DFT results

- Na2SrGeS4 (space group R3c): HSE06+D3 calculated least direct gap 3.95 eV; vs expt.: band gap 3.8 eV (powder, optical absorption edge)
- orthorhombic SrPbO3 (space group Pnma): revPBE+D3 calculated least direct gap 0.89 eV; vs expt.: band gap 1.76 eV (optical)
- L12 ScPt3 (space group Pm-3m): RPBE lattice constant a 4.033 Å; vs expt.: a = 3.958 Å (ordered Cu3Au type)
- Ba4B11O20F (space group Cmc21): DFT-LDA volume 12 Å³/atom; vs expt.: volume 12.04 Å³/atom (296 K, diffraction)
- hexagonal tungsten carbide (space group P6̄m2): B3LYP lattice constant a 2.931 Å, lattice constant c 2.850 Å; vs expt.: a = 2.91 Å (hP2)
- half-Heusler zirconium nickel tin (space group F4̄3m), structure from r2SCAN relaxation: diffusion Monte Carlo cohesive energy 4.96 eV per atom
- half-Heusler MnNiSb (space group F4̄3m): hybrid DFT (HSE06) net moment 1.4 μB/atom; vs expt.: saturation moment per atom 1.34 μB (polycrystal, 5 K, SQUID magnetometry)
- Ca₃Cr₂Si₃O₁₂ (space group Ia3̄d): LAK volume 11 Å³/atom; vs expt.: volume 10.79 Å³/atom (diffraction)